Simulation summary

formula	space group	expt.	functional	volume [Å³/atom]
In₂ZnLa₃	P3̄m1, no. 164	-	DFT (r2SCAN)	29.8
AlSiP₃	Pnma, no. 62	volume = 17.61 Å³/atom (diffraction)	DFT (PBEsol)	17.5
ZnPbSe2	P4/mmm	-	DFT (PBEsol)	23.8
ordered Cs₀.₅K₀.₅HfTe₂	Pm, no. 6	-	PET-OMat-S (machine-learned potential)	33.4
LiPtLa₂In₄	Pm, no. 6	-	MACE-MPA-0 (machine-learned potential)	24.5
ordered PbS₀.₂₅Se₀.₇₅	P2₁/m, no. 11	-	r2SCAN+rVV10	28.3
Zn₂MgSrGe₂	P3̄m1, no. 164	-	PET-OMat-S (machine-learned potential)	21.2
Ru₂CsAsP	Cmcm, no. 63	-	SevenNet-0 (machine-learned potential)	24.1
ZrPdHg2	P4/mmm	-	DFT (r2SCAN)	19.9
ordered Sn₁.₅SiGe₀.₅N₄	Cm, no. 8	-	SevenNet-l3i5+D3(BJ) (machine-learned potential)	11.2
InAlPd₄La	I4̄m2, no. 119	-	vdW-DF2	20.5
Ni₇Pd₃Fe₂	Cmmm, no. 65	-	DFT (r2SCAN)	12.0
tetragonal YNbO4	I41/a	YNbO4 (C2/c): volume = 12.36 Å³/atom (diffraction)	DFT (PBEsol)	12.1
Sn3Ge2	Imm2	-	DFT (PBEsol)	29.6
InCs₂Br₅	P4/mmm, no. 123	-	PET-MAD-S 1.6 (machine-learned potential)	41.0
FeTi₂	I4/mmm, no. 139	-	r2SCAN+rVV10	13.9
HgAg₂GeS₂Se₂	P1, no. 1	-	PET-OMat-S+D3(BJ) (machine-learned potential)	24.3
SnSrS₃	R3̄, no. 148	-	DFT (PBEsol)	25.4
Al₂Ga₂RhRu₃Ta₄	Imm2, no. 44	-	hybrid DFT (HSE06)	15.0
ordered Hg₀.₅Zn₀.₅S	Pmc2₁, no. 26	-	SevenNet-l3i5 (machine-learned potential)	23.4
Zr₂Y₂N₃	C2/m, no. 12	-	PET-OMat-S (machine-learned potential)	15.6
In₃Y₆O₂	I4/mmm, no. 139	-	DFT (PBEsol)	23.8
ordered Cu₂Cd₀.₅Hg₀.₅SnTe₄	Amm2, no. 38	-	PET-MAD-S 1.6+D3(BJ) (machine-learned potential)	29.8
Au6Ag2Zn3	C2/m	-	DFT (PBEsol)	16.2
ordered PbSi₂.₅Ge₁.₅O₉	Pm, no. 6	-	DFT (PBEsol)	12.6
hexagonal VB₂	-	volume = 7.82 Å³/atom (diffraction)	r2SCAN+D3(BJ)-ATM	7.7
GaCoY	P6̄2m, no. 189	-	DFT (r2SCAN)	17.3
CrNbMo₂W₂C₆	Cm, no. 8	-	MS-B86bl	10.3
SiSn	Pmna	-	SevenNet-l3i5 (machine-learned potential)	27.1
B2Al8P2SbAs7	Pm	-	DFT (r2SCAN)	21.2
Cu₃BaO₄	Pm3̄n, no. 223	Cu3BaO4 (Cmmm): volume = 14.80 Å³/atom (diffraction)	DFT (PBEsol)	12.3
AgSnGe2Te4	P2/m	-	SevenNet-l3i5 (machine-learned potential)	28.0